{"formula": "TiZrCN", "sg": "R3m", "case": "-0.8% uniaxial strain along [1-100]", "xc": "DFT (r2SCAN)", "DOS near EF (about ±0.2 eV) [states/eV per atom]": 0.293, "mean carrier speed at the Fermi energy [10⁵ m/s]": 6.778, "strain energy [meV per atom]": 1.021, "uniaxial stress (tension positive) [GPa]": -3.548}
{"formula": "Co3Fe3Ni", "sg": "I4mm", "xc": "DFT (r2SCAN)", "lattice parameter along the a axis [angstrom]": 2.484, "cell length c [angstrom]": 25.50, "ρ_calc [g/cc]": 8.509, "mean NN distance [angstrom]": 2.473, "shortest Fe–X distance (X in the first shell) [angstrom]": 2.484, "longest Fe bond length in the first coordination shell [angstrom]": 2.638}
{"formula": "MoRh8", "sg": "I4/mmm", "xc": "DFT (PBEsol)", "calculated bandgap [eV]": 0.0}
{"formula": "Co2Ni2Pt3", "sg": "I4mm", "case": "+2.4% uniaxial strain along [110]", "xc": "hybrid DFT (HSE06)", "volume [Å3/atom]": 14}
{"formula": "C5H12Cl2N4OZn", "sg": "P-1", "xc": "optB88-vdW+U", "remark": "doubtful", "harmonic average of the effective mass of holes over crystal directions [mₑ]": 4.620}
{"formula": "FeNb6Rh", "sg": "Pm-3", "xc": "DFT (PBEsol)", "calculated bandgap [eV]": 0.0}
{"formula": "Sn2STe", "sg": "Amm2", "xc": "rev-vdW-DF2", "R at 589 nm [%]": 57.84, "real refractive index (589 nm)": 3.900, "extinction coefficient κ (λ = 589 nm)": 3.604, "real refractive index (193 nm)": 0.998, "extinction coefficient κ (λ = 193 nm)": 1.710}
{"formula": "Ba4Zr3S10", "sg": "I4/mmm", "case": "+3% uniaxial strain along [110]", "xc": "DFT (PBEsol)", "strain energy [meV per atom]": 5.699, "uniaxial stress (tension positive) [GPa]": 2.377}
{"formula": "CSe2", "sg": "P63/mmc", "xc": "HSE12s", "calculated bandgap [eV]": 0.0}
{"formula": "MnRh2Al4", "sg": "P4/mmm", "xc": "vdW-DF2", "remark": "doubtful: it includes the strain energy of another functional's geometry", "formation energy [eV per atom]": -0.7}
{"formula": "calcite-type BFeO3", "expt.": "volume = 8.95 Å³/atom (diffraction)", "xc": "MACE-MPA-0 (machine-learned potential)", "volume [Å3/atom]": 9}
{"formula": "CoIn3Mg", "sg": "Pm-3m", "xc": "DFT (PBEsol)", "formation energy [eV per atom]": 0.1}
{"formula": "CoFe3Ta2", "sg": "R-3m", "case": "spins up-up-down", "xc": "DFT (PBEsol)", "mean NN distance [angstrom]": 2.484}
{"formula": "GaIr3Mg2", "sg": "R-3m", "xc": "DFT (r2SCAN)", "elastic modulus C33 [GPa]": 286.2, "elastic modulus C44 [GPa]": 57.43, "polycrystalline Poisson's ratio ν (Hill average)": 0.353, "aggregate compressional wave velocity VP [km s⁻¹]": 4.626, "polycrystalline transverse sound velocity [km s⁻¹]": 2.206, "Debye temperature from elastic constants [K]": 292.5}
{"formula": "beta-Li3O4Ta", "xc": "hybrid DFT (HSE06)", "shortest Li–X distance (X in the first shell) [angstrom]": 2.031, "longest Li bond length in the first coordination shell [angstrom]": 2.234}
{"formula": "CdPbSe4Sn2", "sg": "P2/m", "xc": "r2SCAN-L", "volume [Å3/atom]": 27}